Simulation summary

We ran DD-r2SCANH on Sn3NO4F3 (R3) and found that its calculated bandgap is 3.9 eV. As measured, SiP (Cmc21) has a band gap of 1.71 eV. When SiP (P-3m1) is calculated with r2SCANh, the calculated bandgap is 1.2 eV. We ran rev-vdW-DF2 on Sc4ZrCu (P4/mmm) and found that its calculated bandgap is 0.0 eV. When LuScCS (R3m) is calculated with HSE06 (remark: doubtful), the calculated bandgap is 0.3 eV. We ran HSE06 on ordered In0.8Al0.2N (R3m) (-1.5% [1-100] uniaxial strain) and found that its calculated bandgap is 0.9 eV. We ran r2SCAN on ordered BeS0.5Se0.5 (I-42d) (P = 12 GPa) and found that its calculated bandgap is 3.0 eV. We ran PBEsol on Rb2K2Na4SeS3 (I4mm) and found that its calculated bandgap is 2.2 eV. When unstrained VRu (CsCl type, Pm-3m) is measured, the band gap is 0 eV (a metal, no gap). When CsCl-type VRu (+4.5% [111] uniaxial strain) is calculated with HSE06, the calculated bandgap is 0.0 eV.